Calculated properties

* orthorhombic In5AlP3Sb3 in Amm2, #38, +1.6% strain applied along the [010] axis: DFT-PBEsol volume 24 Å³/atom
* B6NP5 in Pmm2, -3% biaxial strain in the (001) plane: PET-MAD-S 1.6 (machine-learned potential) volume 10 Å³/atom
* orthorhombic MgWMn2B4 in Pmmm, #47: DFT-r2SCAN volume 10 Å³/atom
* TiRuSi in Pnma, -2% uniaxial strain along [010]: DFT-HSE06 volume 14 Å³/atom; vs expt.: unstrained TiRuSi (Ima2): volume 14.16 Å³/atom (diffraction)
* tetragonal Ti3MnPd4 in P4/mmm, #123, -1.6% biaxial strain parallel to (001): SG4 volume 14 Å³/atom
* trigonal Nb2CN in P-3m1, #164, +0.75% biaxial strain parallel to (10-10): DFT-PBEsol volume 11 Å³/atom
* tetragonal Nb8Au in I4/mmm, #139: DFT-HSE06 volume 18 Å³/atom
* trigonal Ti2N2S in P-3m1, #164: MACE-MPA-0 (machine-learned potential) volume 12 Å³/atom
* tetragonal K2CP2 in I4/mmm, #139: DFT-PBEsol volume 37 Å³/atom
* monoclinic Ti5Mo3C2N2 in C2, #5: optPBE-vdW volume 13 Å³/atom
* rhombohedral C4Cl3CoO4Si in R3, #146: rev-vdW-DF2 volume 19 Å³/atom
* monoclinic C2H6Cd in P21/c, #14, under 6 GPa: HSE06+D3(BJ) volume 8 Å³/atom; vs expt.: C2H6Cd (P21/c) at ambient pressure: volume 11.16 Å³/atom (150 K, diffraction)
* rock-salt YN in Fm-3m, #225, +2% strain applied along the [001] axis: DFT-r2SCAN volume 15 Å³/atom; vs expt.: unstrained YN (Fm-3m): volume 14.50 Å³/atom (diffraction)
* tetragonal Pb5S2SeTe2 in I4mm, #107, under 6 GPa: DFT-r2SCAN volume 28 Å³/atom
* monoclinic Pb3SnSeSTe2 in Cm, #8: DFT-PBEsol volume 30 Å³/atom
* HfCuGeSi in P4/nmm: DFT-PBEsol volume 15 Å³/atom